{"compound": "O3-sodium cobalt oxide", "system": "(0001) plane strained biaxially by +1%", "method": "LDA", "remark": "doubtful", "hole mass (harmonic mean over directions) [m_e]": 4.693}
{"compound": "trigonal RuCu2Al", "space_group": "P-3m1", "method": "PET-MAD-S 1.6 (machine-learned potential)", "formation energy [eV/atom]": 0.1}
{"compound": "tetragonal B2NAs", "space_group": "P-4m2", "system": "+1.5% [110] uniaxial strain", "method": "r²SCAN", "energy relative to the unstrained cell [meV/atom]": 2.349, "uniaxial stress, positive in tension [GPa]": 5.452}
{"compound": "zinc-blende CdSe", "space_group": "F-43m", "experiment": "CdSe (P63mc): Poisson's ratio 0.37, longitudinal speed of sound 3.68 km/s (polycrystal, 295 K, ultrasonic pulse-echo), transverse speed of sound 1.54 km/s (single crystal, 300 K, piezoelectrically active shear mode), Debye temperature 181 K", "method": "PBEsol", "elastic constant C44 [GPa]": 22.48, "Poisson's ratio (Hill average)": 0.367, "longitudinal speed of sound in a polycrystal [km/s]": 3.599, "transverse speed of sound in a polycrystal [km/s]": 1.650, "elastic Debye temperature [K]": 181.7}
{"compound": "tetragonal B2NP", "space_group": "P-4m2", "system": "-1% [001] uniaxial strain", "method": "LDA", "volume [Å³/atom]": 8}
{"compound": "LaZn", "space_group": "Pm-3m", "system": "at 4 GPa", "experiment": "LaZn (Pm-3m) at ambient pressure: volume 26.37 Å³/atom (diffraction)", "method": "PET-OMAD-S (machine-learned potential)", "volume [Å³/atom]": 23}
{"compound": "antifluorite dilithium selenide", "method": "PBEsol", "shear modulus (Hill average) [GPa]": 26.89, "Young's modulus (Hill average) [GPa]": 64.29, "elastic constant C11 [GPa]": 68.33, "elastic constant C12 [GPa]": 18.63, "elastic constant C44 [GPa]": 28.34}
{"compound": "AlBAs2", "space_group": "R3m", "system": "-0.75% biaxial strain in the (0001) plane", "method": "PBEsol", "lattice constant a [Å]": 3.651, "lattice constant c [Å]": 18.66, "density [g/cm³]": 4.340, "mean distance to the nearest neighbour [Å]": 2.175, "shortest distance from B to its first shell of neighbours [Å]": 2.072, "longest distance from B to its first shell of neighbours [Å]": 2.205}